DFT results

We ran hybrid DFT (HSE06) on α-quartz GeO$_2$ in P3$_1$21 and found that its calculated E$_g$ (direct) is 5.58 eV, its crystallographic density D$_x$ is 4.11 g/cm3 and its energy above the convex hull of competing phases is 11 meV atom⁻¹. As measured, it has a band gap of 6.6 eV (hexagonal, quartz type) and a density of 4.228 g/cm³ (α-quartz type, 298 K). We ran r²SCANh on BiScO4 in P2/c and found that its calculated E$_g$ (direct) is 2.55 eV, its calculated band gap including spin-orbit coupling is 2.55 eV, its crystallographic density D$_x$ is 7.05 g/cm3 and its energy above the convex hull of competing phases is 28 meV atom⁻¹. We ran hybrid DFT (HSE06) on rhombohedral ZnAlPSe in R3m and found that its calculated E$_g$ (direct) is 3.07 eV, its crystallographic density D$_x$ is 3.88 g/cm3 and its energy above the convex hull of competing phases is 18 meV atom⁻¹. We ran r²SCANh on monoclinic Rb$_2$Mo(O$_2$)$_4$ in P2$_1$/c and found that its calculated E$_g$ (direct) is 2.94 eV, its calculated band gap including spin-orbit coupling is 2.88 eV, its crystallographic density D$_x$ is 3.71 g/cm3 and its energy above the convex hull of competing phases is 299 meV atom⁻¹. When Mg2CdZnS4 in I-42m is calculated with hybrid DFT (HSE06), the calculated E$_g$ (direct) is 3.46 eV. We ran hybrid DFT (HSE06) on monoclinic AgBi$_2$Se$_3$Cl in C2/m and found that its calculated E$_g$ (direct) is 1.02 eV. We ran hybrid DFT (HSE06) on MgZn2Se3 in Cmc21 and found that its calculated E$_g$ (direct) is 2.93 eV. When tetragonal LiSmMo$_2$O$_8$ in I$\bar{4}$ is calculated with hybrid DFT (HSE06) (remark: 4f levels left out), the calculated E$_g$ (direct) is 4.91 eV and the calculated band gap including spin-orbit coupling is 4.90 eV. When trigonal CaMn$_2$As$_2$ in P$\bar{3}$m1 is calculated with hybrid DFT (HSE06), the calculated E$_g$ (direct) is 2.14 eV and the calculated band gap including spin-orbit coupling is 0.95 eV. We ran hybrid DFT (HSE06) on Zn2TeSe in R3m and found that its calculated E$_g$ (direct) is 1.51 eV. As measured, ZnSe0.5Te0.5 (alloy, F-43m) has a band gap of 2.3 eV. We ran hybrid DFT (HSE06) on monoclinic CsAg$_3$Se$_2$ in C2/m and found that its calculated E$_g$ (direct) is 0.97 eV. We ran hybrid DFT (HSE06) on orthorhombic Gd$_2$HfO$_5$ in Cmcm and found that its calculated E$_g$ (direct) is 5.59 eV. We ran hybrid DFT (HSE06) on monoclinic CuMn$_3$Cl$_8$ in C2/m and found that its calculated E$_g$ (direct) is 1.46 eV. We ran hybrid DFT (HSE06) on trigonal Tm$_2$O$_2$(CN$_2$) in P$\bar{3}$m1 (remark: 4f levels left out) and found that its calculated E$_g$ (direct) is 5.29 eV and its calculated band gap including spin-orbit coupling is 5.27 eV. We ran hybrid DFT (HSE06) on monoclinic GaAlSe$_3$ in Cc and found that its calculated E$_g$ (direct) is 2.48 eV. When orthorhombic Cu$_8$GeS$_6$ is calculated with hybrid DFT (HSE06), the calculated E$_g$ (direct) is 1.81 eV. When trigonal AlGeTe$_3$ in P$\bar{3}$1m is calculated with hybrid DFT (HSE06), the calculated E$_g$ (direct) is 1.79 eV. When beta-GaS in P6$_3$/mmc is calculated with hybrid DFT (HSE06), the calculated E$_g$ (direct) is 2.46 eV. Measurements on GaS (P63/mmc) find a smallest direct gap of 3.1 eV (hexagonal layered). When wurtzite AlN is calculated with DFT (r2SCAN), the calculated E$_g$ (direct) is 4.93 eV. Measurements on it find a band gap of 6.2 eV (adamantine, 300 K). We ran r²SCANh on monoclinic La$_2$Be$_2$O$_5$ in C2/c and found that its calculated E$_g$ (direct) is 5.51 eV, its calculated band gap including spin-orbit coupling is 5.42 eV, its crystallographic density D$_x$ is 6.10 g/cm3 and its energy above the convex hull of competing phases is 8 meV atom⁻¹. Experiment gives it a density of 6.061 g/cm³ (monoclinic, single crystal, X-ray density, X-ray diffraction). When rhombohedral Sb$_2$SiTe$_4$ in R$\bar{3}$m is calculated with hybrid DFT (HSE06), the calculated E$_g$ (direct) is 0.24 eV. We ran r²SCANh on hexagonal Li$_2$O$_2$ in P6$_3$/mmc and found that its calculated E$_g$ (direct) is 4.08 eV, its crystallographic density D$_x$ is 2.41 g/cm3 and its energy above the convex hull of competing phases is -22 meV atom⁻¹. In the lab, Li2O2 (P63/mmc) shows an optical gap of 3.0 eV (powder, 295 K, UV/Vis diffuse reflectance) and a density of 2.3 g/cm³. We ran hybrid DFT (HSE06) on monoclinic AuAsO$_4$ in C2/c and found that its calculated E$_g$ (direct) is 3.79 eV. When hexagonal Na$_3$P in P6$_3$/mmc is calculated with HSE06+D3, the calculated E$_g$ (direct) is 1.41 eV, the crystallographic density D$_x$ is 1.96 g/cm3 and the energy above the convex hull of competing phases is -194 meV atom⁻¹. In experiments on it, the density is 1.74 g/cm³ (hexagonal, calculated density).